Q: What does LAK give for spinel Co3S4?
A: The density of states within about 0.4 eV of the Fermi level is 0.687 states/eV per atom.

Task: estimate the PBE result for VO2 (Pmc21, No. 26) (on the lattice of MnO2).
Answer: density of states within about 0.4 eV of the Fermi level 0.736 states/eV per atom and largest spin moment on one atom 0.678 μB

Q: What does PW91 give for Ni (I4/mmm, No. 139) (remark: doubtful)?
A: The density of states within about 0.4 eV of the Fermi level is 2.134 states/eV per atom.

Task: estimate the r2SCAN result for Sr3Ir2O7 (Ccce) (remark: doubtful).
Answer: density of states within about 0.4 eV of the Fermi level 0.514 states/eV per atom

Task: estimate the r2SCAN result for Sn3C2Ge (P3m1, No. 156) (at 6 GPa).
Answer: density of states within about 0.4 eV of the Fermi level 0.158 states/eV per atom

Q: What does PBEsol give for Mn2FePtNi12 (Pmmm) (+2% biaxial strain in the (010) plane, other dimensions held)?
A: The density of states within about 0.4 eV of the Fermi level is 1.135 states/eV per atom, the spin polarisation near the Fermi level is -32.40 %, the largest spin moment on one atom is 3.349 μB, the energy relative to the unstrained cell is 11.48 meV/atom and the mean in-plane stress, positive in tension is 8.097 GPa.

Q: What does PBE give for TiTa3Co8 (P-4m2, No. 115)?
A: The density of states within about 0.4 eV of the Fermi level is 1.387 states/eV per atom, the spin polarisation near the Fermi level is -11.59 % and the largest spin moment on one atom is 0.337 μB.

Task: estimate the GFN1-xTB (tight binding) result for Si11C (Cm).
Answer: density of states within about 0.4 eV of the Fermi level 0.112 states/eV per atom

Q: What does PBEsol give for Hf3TiAl2C2 (P-3m1, No. 164) (+1.5% biaxial strain in the (0001) plane)?
A: The density of states within about 0.4 eV of the Fermi level is 0.337 states/eV per atom, the energy relative to the unstrained cell is 7.218 meV/atom and the mean in-plane stress, positive in tension is 4.853 GPa.

Q: What does PBE give for Mg14SiBi (Amm2, No. 38) (-0.75% biaxial strain in the (001) plane)?
A: The density of states within about 0.4 eV of the Fermi level is 0.417 states/eV per atom, the energy relative to the unstrained cell is 0.749 meV/atom and the mean in-plane stress, positive in tension is -0.516 GPa.

Q: What does rVV10 give for WMo2VSe8 (P-6m2, No. 187)?
A: The density of states within about 0.4 eV of the Fermi level is 0.178 states/eV per atom, the spin polarisation near the Fermi level is -22.80 % and the largest spin moment on one atom is 0.812 μB.

Task: estimate the PBE result for MnZn5O6 (P3m1, No. 156) (+3% uniaxial strain along [11-20], other dimensions held).
Answer: density of states within about 0.4 eV of the Fermi level 0.057 states/eV per atom, spin polarisation near the Fermi level 65.42 %, largest spin moment on one atom 4.331 μB, energy relative to the unstrained cell 5.930 meV/atom and uniaxial stress, positive in tension 5.149 GPa

Task: estimate the optB88-vdW result for Ta3VS10 (Pmm2, No. 25) (at 1 GPa).
Answer: density of states within about 0.4 eV of the Fermi level 0.465 states/eV per atom

Q: What does PBEsol give for PbSi2CGe2 (P3m1, No. 156) (on the lattice of SnSi2CGe2)?
A: The density of states within about 0.4 eV of the Fermi level is 0.202 states/eV per atom.

Q: What does LDA give for NbW3S7Se (Pm, No. 6) (-2% biaxial strain in the (001) plane) (remark: doubtful: the average over energy may be far from the value at the Fermi level itself, and can even change the other way)?
A: The density of states within about 0.4 eV of the Fermi level is 0.244 states/eV per atom.

Task: estimate the PBE result for TiNbCo4 (Pmma, No. 51) (+1.6% biaxial strain in the (010) plane).
Answer: density of states within about 0.4 eV of the Fermi level 1.490 states/eV per atom, spin polarisation near the Fermi level -10.78 % and largest spin moment on one atom 0.426 μB

Q: What does LAK give for Mn3SnN (R-3m)?
A: The density of states within about 0.4 eV of the Fermi level is 0.370 states/eV per atom and the largest spin moment on one atom is 3.412 μB.
Measurements on Mn3SnN (Pm-3m) find an ordered moment of 2.5 μB (powder, for Mn, 250 K, neutron diffraction).

Q: What does PBE give for WMoN2 (P3m1, No. 156) (-2% biaxial strain in the (0001) plane)?
A: The density of states within about 0.4 eV of the Fermi level is 0.413 states/eV per atom, the energy relative to the unstrained cell is 16.66 meV/atom and the mean in-plane stress, positive in tension is -13.76 GPa.

Q: What does PBEsol give for TaNbAl6 (C2/m, No. 12) (+2.4% biaxial strain in the (001) plane)?
A: The density of states within about 0.4 eV of the Fermi level is 0.188 states/eV per atom, the energy relative to the unstrained cell is 15.09 meV/atom and the mean in-plane stress, positive in tension is 6.330 GPa.

Q: What does PBEsol give for Sc3YIn2Ga3P9 (P31m)?
A: The density of states within about 0.4 eV of the Fermi level is 0.296 states/eV per atom.

Task: estimate the LDA result for B2 MgAg (Pm-3m).
Answer: density of states within about 0.4 eV of the Fermi level 0.275 states/eV per atom

Q: What does r2SCAN give for Cr3P (I-4, No. 82) (+1.5% biaxial strain in the (001) plane, other dimensions held) (remark: doubtful: the average over energy may be far from the value at the Fermi level itself, and can even change the other way)?
A: The density of states within about 0.4 eV of the Fermi level is 0.967 states/eV per atom.

Task: estimate the r2SCAN result for Mo9PtRuCu (P4mm, No. 99).
Answer: density of states within about 0.4 eV of the Fermi level 0.800 states/eV per atom

Q: What does revPBE+D3(BJ) give for Mg5Zn (P2/m) (remark: doubtful)?
A: The density of states within about 0.4 eV of the Fermi level is 0.346 states/eV per atom.

Task: estimate the vdW-DF result for RhIr3O8 (Cmmm) (+2% biaxial strain in the (001) plane).
Answer: density of states within about 0.4 eV of the Fermi level 0.550 states/eV per atom, energy relative to the unstrained cell 10.71 meV/atom and mean in-plane stress, positive in tension 7.387 GPa

Q: What does PBEsol give for FeSn2 (Fmmm, No. 69)?
A: The density of states within about 0.4 eV of the Fermi level is 0.570 states/eV per atom and the largest spin moment on one atom is 1.812 μB.
Measurements on FeSn2 (C16 (CuAl2 type), I4/mcm) find an ordered moment of 1.64 μB (for Fe, 5 K).

Q: What does rVV10 give for PdS2 (Pbca, No. 61) (on the lattice of PdSe2)?
A: The density of states within about 0.4 eV of the Fermi level is 0.650 states/eV per atom.

Q: What does r²SCAN+D3(BJ) give for Al2NAs (P3m1, No. 156)?
A: The density of states within about 0.4 eV of the Fermi level is 0.216 states/eV per atom.

Q: What does WC give for HfZr2N3 (C2/m, No. 12)?
A: The density of states within about 0.4 eV of the Fermi level is 0.306 states/eV per atom and the energy relative to the P2/m order is -3.652 meV/atom.

Task: estimate the r2SCAN result for In3Ga3N4As2 (P3m1, No. 156).
Answer: density of states within about 0.4 eV of the Fermi level 0.132 states/eV per atom

Task: estimate the r2SCAN result for pyrite-type CoTe2.
Answer: density of states within about 0.4 eV of the Fermi level 0.682 states/eV per atom

Task: estimate the PBEsol result for HfMoN2 (P3m1).
Answer: density of states within about 0.4 eV of the Fermi level 0.364 states/eV per atom